Calculated properties

Compound & Space group & Theory & Mean atomic volume [Å³ per atom] & measured \\
\hline
orthorhombic ZnSnN2 & Pna21 & r2SCAN & 13.5 & - \\
Cl1 H1 O1 Th1 & R$\bar{3}$m & HSE06+D3 & 16.1 & - \\
Ag6 Mg1 S4 & P4$_{2}$/nmc & r²SCAN+rVV10 & 20.6 & - \\
CuAu-ordered AgInSe2 & P-4m2 & r2SCAN & 28.0 & AgInSe2 (I-42d): volume = 27.00 Å³/atom (diffraction) \\
As1 In1 Pd4 & Pmc2$_{1}$ & r2SCAN & 16.2 & - \\
O4 Sm1 Ta1 & C2/c & r2SCAN & 12.9 & - \\
Ca1 Mg4 Zn1 & Pmma & r2SCAN & 24.0 & - \\
Hf24 Mn1 Si15 & Imm2 & r2SCAN & 18.0 & - \\